Computed values

At the DFT (LDA) level, Hg2Ge2P3Bi (space group C2) shows a formation energy per atom of 0.09 eV per atom.
At the DFT (r2SCAN) level, monoclinic copper scandium oxide (space group C2/m, no. 12) shows a density ρ of 4.547 g cm⁻³, an avg. NN distance r_NN of 1.902 angstrom and a mean bond length at the Sc site for 6-fold coordination of 2.123 angstrom.
According to DFT-PBEsol, tetragonal CaZn2Al2 (space group P4/nmm, no. 129) (remark: without LO-TO splitting) has an ω_max(Γ) of 321 cm^-1.
Measurements on InS (Pnnm) find a volume of 23.29 Å³/atom (diffraction). At the N12 level, InS (space group Pnnm) shows a volume per atom of 24.7 Å3/atom.
At the DFT-PBEsol level, cubic FrRbLuInI6 (space group F-43m, no. 216) shows an average electron effective mass of 0.31 m_0.
According to DFT (r2SCAN), tetragonal ordered ZnS0.5Se0.5 (space group I-42d, no. 122) (+0.5% biaxial strain in the (110) plane) has a wavenumber of the lowest-lying optical phonon at the Brillouin zone centre (negative if imaginary) of 80.03 cm^-1.
According to DD-PBE0, FrAlS2 (space group C2/c) (on the lattice of FrGaS2) has a calculated smallest direct gap of 5.228 eV.
According to hybrid DFT (HSE06), monoclinic LuTaSe4 (space group P2/c, no. 13) (-1% uniaxial strain along [010]) has a wavenumber of the lowest-lying optical phonon at the Brillouin zone centre (negative if imaginary) of 50.45 cm^-1.
At the PET-MAD-S 1.6 (machine-learned potential) level, triclinic ordered PtSn0.75Si0.25S (space group P1, no. 1) shows a formation energy per atom of -0.68 eV per atom.
At the DFT (r2SCAN) level, monoclinic ordered NaLiZnSe0.5S1.5 (space group Cm, no. 8) shows an ε(0) of 9.4.
According to r2SCAN+rVV10, rhombohedral Mo2TiS3Se3 (space group R3, no. 146) has a wavenumber of the lowest-lying optical phonon at the Brillouin zone centre (negative if imaginary) of -72.69 cm^-1.
According to DFT-PBEsol, orthorhombic Ga5P3Se3 (space group Pmm2, no. 25) (remark: without LO-TO splitting) has an ω_max(Γ) of 382 cm^-1.
At the optB88-vdW level, cubic RhRu (space group Pm-3m, no. 221) shows a volume per atom of 14.5 Å3/atom.
At the hybrid DFT (HSE06) level, tetragonal Zr3In2Ga (space group P4/mmm, no. 123) shows a calculated band gap of 0.00 eV.
According to DFT (r2SCAN), hexagonal BaPt5 (space group P6/mmm, no. 191) has a volume per atom of 19.4 Å3/atom.
According to hybrid DFT (HSE06), monoclinic Au2ZnGeS3Te (space group Cm, no. 8) has a volume per atom of 23.7 Å3/atom.
According to hybrid DFT (HSE06), rhombohedral zinc monosulfide (space group R3m, no. 160) (+4.5% biaxial strain in the (0001) plane) has a wavenumber of the lowest-lying optical phonon at the Brillouin zone centre (negative if imaginary) of 58.92 cm^-1.
According to DFT-PBEsol, tetragonal ordered Hf1.5Zr0.5Pd (space group P4mm, no. 99) has an electronic DOS in a window of about ±0.4 eV centered on the Fermi energy of 0.674 states/eV per atom and a highest Γ-point phonon frequency of the simulation cell of 207.9 cm^-1.
At the rev-vdW-DF2 level, tetragonal ordered NbSi0.75Ge0.25S (space group I-42m, no. 121) shows an electronic DOS in a window of about ±0.4 eV centered on the Fermi energy of 0.463 states/eV per atom.
According to hybrid DFT (HSE06), B5PAs3Sb (space group R3m) has a calculated band gap of 1.12 eV.
At the DFT-PBEsol level, rhombohedral MgCdZnS3 (space group R3m, no. 160) shows an elastic Debye temperature θ_D of 279.2 K.
According to DFT (r2SCAN), Ga4In2PSb5 (space group P3m1) (+1.2% biaxial strain in the (11-20) plane) has a cell parameter a of 4.393 angstrom, a lattice constant c of 21.71 angstrom, a density ρ of 5.309 g cm⁻³, an avg. NN distance r_NN of 2.640 angstrom, a distance from antimony to the closest atom in its first coordination shell of 2.668 angstrom and a distance from antimony to the furthest atom in its first coordination sphere of 2.839 angstrom.
When unstrained GeTe (rhombohedral ferroelectric, R3m) is measured, the highest zone-centre phonon is 127 cm⁻¹ (Raman scattering). According to hybrid DFT (HSE06), alpha-GeTe (space group R3m) (+0.75% shear strain between [0001] and [1-100]) (remark: doubtful: the differences between the cells may be largely numerical noise or rounding; without LO-TO splitting) has an ω_max(Γ) of 156 cm^-1.
According to DFT (r2SCAN), CaYIr4 (space group F-43m) (+2% biaxial strain in the (001) plane) (remark: without LO-TO splitting) has an ω_max(Γ) of 229 cm^-1.